Computed values

1. Ti2Se (P63/mmc), -3.6% biaxial strain in the (0001) plane, other dimensions held: SevenNet-l3i5 (machine-learned potential) (remark: without LO-TO splitting) highest Γ-point phonon frequency 346 cm^-1
2. Ca2AsPS6 (R3): rev-vdW-DF2 (remark: without LO-TO splitting) highest Γ-point phonon frequency 535 cm^-1
3. Ba2ZrSnO6 (Fm-3m), at 4.5 GPa: r²SCAN (remark: without LO-TO splitting) highest Γ-point phonon frequency 809 cm^-1
4. BaLaPt2Bi2 (P-3m1), on the lattice of BaLaNi2Bi2: PBEsol (remark: without LO-TO splitting) highest Γ-point phonon frequency 173 cm^-1
5. RbLiWO4 (I-4), -1.2% uniaxial strain along [001]: PBEsol (remark: without LO-TO splitting) highest Γ-point phonon frequency 945 cm^-1
6. PtCuAl2 (Fm-3m): EAM (force field) (remark: without LO-TO splitting) highest Γ-point phonon frequency 251 cm^-1
7. Au9CdIn2 (P-3m1): r²SCAN (remark: without LO-TO splitting) highest Γ-point phonon frequency 134 cm^-1
8. Ag6TeO6 (R-3): PBEsol (remark: without LO-TO splitting) highest Γ-point phonon frequency 593 cm^-1
9. SnS (P63mc), on the lattice of SnSe: r2SCAN+rVV10 (remark: without LO-TO splitting) highest Γ-point phonon frequency 268 cm^-1
10. Ga7AlS8 (P3m1): r2SCAN+D3(BJ) (remark: without LO-TO splitting) highest Γ-point phonon frequency 466 cm^-1
11. Y2HfP3 (I4/mmm): PBEsol (remark: without LO-TO splitting) highest Γ-point phonon frequency 342 cm^-1
12. KNbO3 (Amm2), -0.8% biaxial strain in the (010) plane: PBEsol (remark: without LO-TO splitting) highest Γ-point phonon frequency 576 cm^-1; vs expt.: unstrained KNbO3 (orthorhombic perovskite, Amm2): highest zone-centre phonon 600 cm⁻¹ (ceramic, 300 K, Raman)
13. AgAuCl4 (C2/c), -2% biaxial strain in the (001) plane: rVV10 (remark: without LO-TO splitting) highest Γ-point phonon frequency 324 cm^-1
14. MoPd4 (I4/m), +1% biaxial strain in the (001) plane: SevenNet-l3i5 (machine-learned potential) (remark: without LO-TO splitting) highest Γ-point phonon frequency 187 cm^-1
15. Ba2TeH2 (P-3m1), at 8 GPa: r²SCAN (remark: without LO-TO splitting) highest Γ-point phonon frequency 875 cm^-1
16. In3AlAsSb3 (R3m): PBEsol (remark: without LO-TO splitting) highest Γ-point phonon frequency 310 cm^-1